First-principles data

ordered Sc<sub>0.5</sub>Al<sub>0.5</sub>N (space group P-4m2, #115); WC; mean atomic volume 12.3 A^3/atom
ordered In<sub>0.5</sub>Al<sub>0.5</sub>Sb (space group P-4m2, #115), at 1 GPa; r2SCAN; mean atomic volume 31.6 A^3/atom
Na<sub>2</sub>CdPbO<sub>4</sub> (space group I-42m, #121); r2SCAN; mean atomic volume 16.5 A^3/atom
RbMgScCl<sub>6</sub> (space group P312, #149); r2SCAN; mean atomic volume 29.9 A^3/atom
ordered Hf<sub>0.5</sub>Ti<sub>0.5</sub>O<sub>2</sub> (space group P-42<sub>1</sub>m, #113); PBEsol; mean atomic volume 11.4 A^3/atom
Ir<sub>4</sub>P<sub>4</sub>Te<sub>3</sub>S (space group R3, #146), -1.5% biaxial strain in the (0001) plane; HISS; mean atomic volume 17.1 A^3/atom
Mo<sub>6</sub>PtIr (space group Pm-3, #200); r2SCAN; mean atomic volume 15.4 A^3/atom
AgInSiTe<sub>4</sub> (space group I-4, #82); PBEsol; mean atomic volume 30.7 A^3/atom
ordered Ba<sub>0.5</sub>Ca<sub>0.5</sub>Eu<sub>2</sub> (space group P4/mmm, #123); PBEsol; mean atomic volume 41.4 A^3/atom
ZrCoNiZn (space group F-43m, #216); HSE06; mean atomic volume 13.7 A^3/atom
BiSbSe<sub>3</sub> (space group P2<sub>1</sub>/m, #11); PET-OMAD-S (machine-learned potential); mean atomic volume 29.1 A^3/atom
CaBi<sub>2</sub>HfO<sub>6</sub> (space group R3, #146), -1.2% biaxial strain in the (0001) plane; MN15; mean atomic volume 14.4 A^3/atom
Sr<sub>2</sub>N<sub>2</sub>H (space group C2/c, #15); r2SCAN; mean atomic volume 18.0 A^3/atom
ordered Ga<sub>0.2</sub>Al<sub>0.8</sub>P (space group I-4, #82), -1.6% biaxial strain in the (001) plane; GFN1-xTB (tight binding); mean atomic volume 21.3 A^3/atom
Pd<sub>2</sub>PtTeS<sub>5</sub> (space group Cm, #8); rVV10; mean atomic volume 20.1 A^3/atom
Sr2SnO3Se (space group Ama2); PBEsol0+SOC; mean atomic volume 19.9 A^3/atom
AuAg<sub>4</sub> (space group Immm, #71); AM05; mean atomic volume 16.7 A^3/atom
Cu<sub>3</sub>Sn (space group P6<sub>3</sub>/mmc, #194), -1.5% biaxial strain in the (11-20) plane; PBEsol; mean atomic volume 13.7 A^3/atom; vs expt.: unstrained Cu3Sn (Cmcm): volume 14.29 Å³/atom (293 K, diffraction)
In<sub>2</sub>SnTe (space group I-42d, #122); TPSSh; mean atomic volume 36.9 A^3/atom
CoCr<sub>2</sub>SnO<sub>6</sub> (space group R3, #146); HSE06; mean atomic volume 10.4 A^3/atom
ScIn<sub>3</sub>Ga<sub>2</sub>N<sub>6</sub> (space group P3m1, #156); PBEsol; mean atomic volume 13.9 A^3/atom
RbCs<sub>4</sub>AuP<sub>2</sub> (space group R-3m, #166); PET-MAD-S 1.6+D3(BJ) (machine-learned potential); mean atomic volume 36.1 A^3/atom
β-tellurium(VI) oxide, -1.6% biaxial strain in the (10-10) plane; r2SCAN; mean atomic volume 11.3 A^3/atom; vs expt.: unstrained TeO3 (R-3c): volume 11.27 Å³/atom (diffraction)
PdPt2Bi2 (space group R-3m); HSE06; mean atomic volume 21.2 A^3/atom